Calculated properties

crystal, symmetry, case, functional, remark, work function [eV], measured
AgCd, -, "(11-20) film, about 8 Å thick, with Au for the outermost Ag", GGA-PBEsol, -, 4.36, -
ZrSnS2Se2, Pm, "sheet, 2 layers", rev-vdW-DF2, doubtful, 6.22, -
TaTiC2, R-3m, "(11-20)-oriented surface, 9.3 Å film", GGA-PBE, -, 3.96, -
dhcp Co, P63/mmc, "(0001) surface, 9.9 Å film", GGA-PBE, -, 5.01, "Co (hcp, P63/mmc): work function 5.1 eV ((0001) face, 300 K, photoemission)"
FeB-type titanium monosilicide, -, "(0 0 1)-oriented surface, 7.4 Å film", r²SCAN, -, 4.11, -
Ga3Li, Pm-3m, "(1 1 1)-oriented surface, 7.0 Å film", vdW-DF-cx, -, 3.85, -
TiTaAl4, Amm2, "(010) surface, 7.8 Å film", GGA-PBEsol, -, 4.40, -
1T-CrTe2, P-3m1, "sheet, 2 layers", r2SCAN+rVV10, -, 5.44, -
ScP, P63/mmc, "(11-20) surface, 7.4 Å film", GGA-PBE, -, 3.92, -
PbSn2Si, R3m, "(11-20)-oriented surface, 4.5 Å film", GGA-PBEsol, -, 4.30, -
tantalum mononitride, -, "(11-20) slab, about 9 Å thick, with W for the outermost Ta", RPBE, -, 4.60, -
orthorhombic NiTiSi, -, "(0 1 0)-oriented surface, 3.6 Å film", DFT-LDA, -, 4.62, -